Calculated properties

Crystal  Symmetry  Method  Remark  Formation enthalpy [eV/atom]  experiment
Na2BaPtO4  I-4m2  r2SCAN+D3(BJ)-ATM  -  -1.6  -
monoclinic Zn₂Si₂Bi₃Sb  C2  SevenNet-l3i5 (machine-learned potential)  -  0.2  -
rhombohedral SrMoO₄ (strontium molybdate(VI))  R3̄m  r²SCAN  -  -2.4  SrMoO4 (I41/a): formation enthalpy -1549 kJ/mol (298 K, Kubaschewski's thermochemical tables)
tetragonal BaCd₂AgSi  I4mm  r²SCAN  -  -0.3  -
monoclinic Sr₂TiPbO₆  C2/m  HSE  -  -2.5  -
AuInSTe  Cc  MACE-MPA-0 (machine-learned potential)  -  -0.3  -
TiZnGa  P-6m2  SevenNet-l3i5 (machine-learned potential)  -  -0.4  -
orthorhombic PbSi₂CGe₂  Imm2  GGA-PBEsol  -  0.4  -
orthorhombic BaCaCdTe₃  Cmcm  r2SCAN+D3(BJ)  doubtful: it includes the strain energy of another functional's geometry  -1.5  -
tetragonal Sc₃ZrSn₂  P4̄m2  HSE  doubtful: it includes the strain energy of another functional's geometry  -0.6  -
Hf2Ta3WC6  P-3m1  SevenNet-l3i5 (machine-learned potential)  -  -0.7  -
triclinic CaCd₂Al₂Se₆  P1  PET-OMAD-S (machine-learned potential)  -  -0.9  -
monoclinic MgPb₂SnTe₂S₂  P2/m  PET-OMat-S (machine-learned potential)  -  -0.5  -
tetragonal TiAuAl  I4mm  PET-OMAD-S (machine-learned potential)  -  -0.5  -
orthorhombic NbMoAl  Imma  HSE  doubtful: it includes the strain energy of another functional's geometry  -0.2  -
cubic Rh₂CuAl  Fm3̄m  r²SCAN  -  -0.6  -